Hf3TiRh2 in P4mm was studied in PET-OMAD-S (machine-learned potential) (remark: without LO-TO splitting), where its highest-frequency Γ mode without LO–TO splitting equals 254 cm-1.
vacancy-ordered double perovskite Rb$_2$SnCl$_6$ (+2% uniaxial strain along [001]) was studied in DFT (PBEsol) (remark: without LO-TO splitting), where its highest-frequency Γ mode without LO–TO splitting equals 302 cm-1. When unstrained Rb2SnCl6 (Fm-3m) is measured, the highest zone-centre phonon is 318.2 cm⁻¹ (single crystal, 295 K, Raman).
Within DFT (PBEsol), Nb$_8$Tl in Fmmm (on the lattice of Nb8Al) (remark: without LO-TO splitting) is found to have a highest-frequency Γ mode without LO–TO splitting of 241 cm-1.
Within r2SCAN+D3(BJ), N in C222$_1$ (remark: without LO-TO splitting) is found to have a highest-frequency Γ mode without LO–TO splitting of 2414 cm-1. Measurements on N2 (Pa-3) find a highest zone-centre phonon of 2328 cm⁻¹ (Raman).
AuAlI$_4$ in I$\bar{4}$ was studied in PET-OMAD-S+D3(BJ) (machine-learned potential) (remark: without LO-TO splitting), where its highest-frequency Γ mode without LO–TO splitting equals 326 cm-1.
Within r2SCAN meta-GGA, Mg$_2$Hg$_2$SSe$_3$ in P3m1 (remark: without LO-TO splitting) is found to have a highest-frequency Γ mode without LO–TO splitting of 350 cm-1.
CsSnFBr2 in P21/m (at 6 GPa) was studied in r2SCAN meta-GGA (remark: without LO-TO splitting), where its highest-frequency Γ mode without LO–TO splitting equals 456 cm-1.
Within HSE06 hybrid DFT, MgGaAl in Imma (remark: without LO-TO splitting) is found to have a highest-frequency Γ mode without LO–TO splitting of 377 cm-1.
Within PET-OMat-S (machine-learned potential), LaZnIn$_2$ in P4/mmm (remark: without LO-TO splitting) is found to have a highest-frequency Γ mode without LO–TO splitting of 141 cm-1.
Within DFT (PBEsol), Sn$_4$Zn$_2$S$_3$Se$_3$ in P3m1 (remark: without LO-TO splitting) is found to have a highest-frequency Γ mode without LO–TO splitting of 322 cm-1.
Within rVV10, RbHI$_2$ in C2/c (remark: without LO-TO splitting) is found to have a highest-frequency Γ mode without LO–TO splitting of 779 cm-1.
Within HSEsol, Al$_2$In$_2$PAsSb$_2$ in Fmm2 (+1% uniaxial strain along [100]) (remark: without LO-TO splitting) is found to have a highest-frequency Γ mode without LO–TO splitting of 369 cm-1.
Within DFT (PBEsol), CdAlSbSe in R3m (remark: without LO-TO splitting) is found to have a highest-frequency Γ mode without LO–TO splitting of 337 cm-1.
Rh$_2$AuGe in P4/mmm was studied in PET-OMat-S (machine-learned potential) (remark: without LO-TO splitting), where its highest-frequency Γ mode without LO–TO splitting equals 226 cm-1.
Within PET-OMAD-S+D3(BJ) (machine-learned potential), Sr$_2$ZnAsBi in P2$_1$/m (remark: without LO-TO splitting) is found to have a highest-frequency Γ mode without LO–TO splitting of 278 cm-1.
Within MACE-MPA-0 (machine-learned potential), PtRhCu6 in P4/mmm (remark: without LO-TO splitting) is found to have a highest-frequency Γ mode without LO–TO splitting of 223 cm-1.
Sc2Si in P-3m1 was studied in r2SCAN+D3(BJ) (remark: without LO-TO splitting), where its highest-frequency Γ mode without LO–TO splitting equals 343 cm-1.
Within HSE06 hybrid DFT, LaAg$_2$Al$_2$ in I4/mmm (at 6 GPa) (remark: without LO-TO splitting) is found to have a highest-frequency Γ mode without LO–TO splitting of 381 cm-1.
BaZrN2O8 in P-3m1 was studied in DFT (PBEsol) (remark: without LO-TO splitting), where its highest-frequency Γ mode without LO–TO splitting equals 1097 cm-1.
BeZn$_3$S$_2$Se$_2$ in Pm was studied in HSE06 hybrid DFT (remark: without LO-TO splitting), where its highest-frequency Γ mode without LO–TO splitting equals 491 cm-1.
TiZrTaSe$_6$ in P3m1 (+0.75% biaxial strain in the (0001) plane) was studied in r2SCAN+rVV10 (remark: without LO-TO splitting), where its highest-frequency Γ mode without LO–TO splitting equals 298 cm-1.
Within r2SCAN meta-GGA, Ag2ZnSiS4 in Pc (remark: without LO-TO splitting) is found to have a highest-frequency Γ mode without LO–TO splitting of 516 cm-1.
Mg$_2$AgInSe$_4$ in I$\bar{4}$2m (+1.5% biaxial strain in the (100) plane, other dimensions held) was studied in PET-OMat-S (machine-learned potential) (remark: without LO-TO splitting), where its highest-frequency Γ mode without LO–TO splitting equals 256 cm-1.
BaAg$_2$TiF$_8$ in P2/m (at 2 GPa) was studied in r2SCAN meta-GGA (remark: without LO-TO splitting), where its highest-frequency Γ mode without LO–TO splitting equals 596 cm-1.
ZrTi$_2$CuCd$_2$ in I4/mmm was studied in DFT (PBEsol) (remark: without LO-TO splitting), where its highest-frequency Γ mode without LO–TO splitting equals 242 cm-1.
PtSeSO$_8$ in Cm (+0.8% biaxial strain in the (010) plane) was studied in PET-OMat-S+D3(BJ) (machine-learned potential) (remark: without LO-TO splitting), where its highest-frequency Γ mode without LO–TO splitting equals 1267 cm-1.
CuSnPTe in R3m (on the lattice of CuSnAsTe) was studied in r2SCAN meta-GGA (remark: without LO-TO splitting), where its highest-frequency Γ mode without LO–TO splitting equals 307 cm-1.
Within r2SCAN meta-GGA, ScAlN$_2$ in P4/mmm (at 3 GPa) (remark: without LO-TO splitting) is found to have a highest-frequency Γ mode without LO–TO splitting of 666 cm-1.
Na2Sb2STe2Se in P1 was studied in PET-OMAD-S (machine-learned potential) (remark: without LO-TO splitting), where its highest-frequency Γ mode without LO–TO splitting equals 293 cm-1.
Bi2O2S in P-3m1 (-1% biaxial strain in the (0001) plane) was studied in AM05 (remark: without LO-TO splitting), where its highest-frequency Γ mode without LO–TO splitting equals 382 cm-1.
Cs$_2$PdSe$_2$ in Immm was studied in DFT (PBEsol) (remark: without LO-TO splitting), where its highest-frequency Γ mode without LO–TO splitting equals 233 cm-1.
Within SevenNet-l3i5 (machine-learned potential), Ba$_2$CuO$_2$F$_2$ in I4/mmm (+1.8% shear strain between [110] and [001]) (remark: doubtful: the differences between the cells may be largely numerical noise or rounding; without LO-TO splitting) is found to have a highest-frequency Γ mode without LO–TO splitting of 469 cm-1.